1. Be1 Te2 Zn1 (I4̄2d, #122), substitutional B on the Zn site, 1 in 8: r2SCAN substitution energy E_sub 3.75 eV
2. As5 Sc4 Ti1 (I4/m, #87), neutral vacant As site (next to 4 Sc and 2 Ti), 40-atom cell: r2SCAN average DOS within approximately ±0.4 eV of the Fermi level 0.371 states/eV per atom
3. Ba3 Ca1 O12 Ru4 (Amm2, #38): MS-PBEl (remark: doubtful: it includes the strain energy of another functional's geometry) ΔEf -1.70 eV per atom
4. MgInAlO4 (Cm), Si substituting for Al (4-fold site), 1 in 4: mBJ total magnetization of the cell 1 Bohr magnetons, largest local magnetic moment (spin contribution) 0.197 Bohr magnetons
5. Ba2LaRuO6 (P-1): r2SCAN (remark: not the ground state; doubtful: differences from other cells or methods may come from unequal k-meshes, smearings or other settings) largest local magnetic moment (spin contribution) 1.820 Bohr magnetons [observed: ordered moment = 1.96 μB (powder, for Ru, neutron diffraction)]
6. Hf3 Pd5 (P4/mmm, #123): MACE-MPA-0 (machine-learned potential) elastic constant C44 56.23 GPa, Poisson's ratio νH in the Hill approximation 0.352
7. Al1 Ga3 N3 P1 (Pm, #6), substitutional As on the N site (site 1 of 3), 1 in 12: OFR2 (remark: doubtful: it includes the strain energy of another functional's geometry) substitution energy E_sub 2.26 eV
8. Hf1 Pt2 Si2(100) (I4/mmm, #139), 7.9 Å film: HSE06 calculated energy band gap 0.00 eV
9. Au3 Bi1 In3 Sb2 (P3m1, #156): PBEsol ΔEf -0.10 eV per atom
10. HfTiAsP (P-6m2), Si substituting for As (next to 6 Hf), 25% Si: LAK average DOS within approximately ±0.4 eV of the Fermi level 0.409 states/eV per atom
11. Bi1 Mg3 Y4(112̄0) (R3̄m, #166), 13.3 Å film: HSE12s E_vac − EF 3.64 eV
12. Al2 In1 P1 Sb2 (Imm2, #44): vdW-DF-cx (remark: doubtful) average electron effective mass 0.09 m_0